{"formula": "Na3H3Se2S", "sg": "No. 156", "xc": "r2SCAN+rVV10", "volume [Å³/atom]": 18}
{"formula": "ReBeGa2", "sg": "No. 139", "xc": "r2SCAN", "volume [Å³/atom]": 13}
{"formula": "Nb3Bi", "sg": "Pm-3n", "xc": "r2SCAN", "volume [Å³/atom]": 19}
{"formula": "PdPtGe2Se2", "sg": "No. 4", "xc": "LDA", "volume [Å³/atom]": 18}
{"formula": "La3BiO6", "sg": "No. 164", "xc": "HSE06", "volume [Å³/atom]": 16}
{"formula": "BaHg2O2", "sg": "No. 12", "xc": "r2SCAN+rVV10", "volume [Å³/atom]": 24}
{"formula": "Bi2O2Se", "sg": "No. 147", "observed": "Bi2O2Se (I4/mmm): volume = 18.49 Å³/atom (diffraction)", "xc": "r2SCAN", "volume [Å³/atom]": 21}
{"formula": "L12 ThRh3", "observed": "volume = 17.73 Å³/atom (diffraction)", "xc": "r2SCAN", "volume [Å³/atom]": 17}
{"formula": "CaCdZnP2", "sg": "P21/m", "xc": "r2SCAN", "volume [Å³/atom]": 21}
{"formula": "NaLiS", "sg": "No. 129", "xc": "HSE06", "volume [Å³/atom]": 17}
{"formula": "NaAlSiS4", "sg": "No. 82", "xc": "r2SCAN", "volume [Å³/atom]": 24}
{"formula": "NaLiBi2", "sg": "No. 123", "xc": "r2SCAN", "volume [Å³/atom]": 26}
{"formula": "K2SrCu", "sg": "No. 63", "xc": "r2SCAN", "volume [Å³/atom]": 51}
{"formula": "Sc2H3", "sg": "Pm-3m", "xc": "r2SCAN", "volume [Å³/atom]": 11}
{"formula": "Ge3Te2Cl2", "sg": "No. 166", "xc": "r2SCAN+rVV10", "volume [Å³/atom]": 26}
{"formula": "RbTlCl2", "sg": "No. 123", "xc": "r2SCAN+rVV10", "volume [Å³/atom]": 33}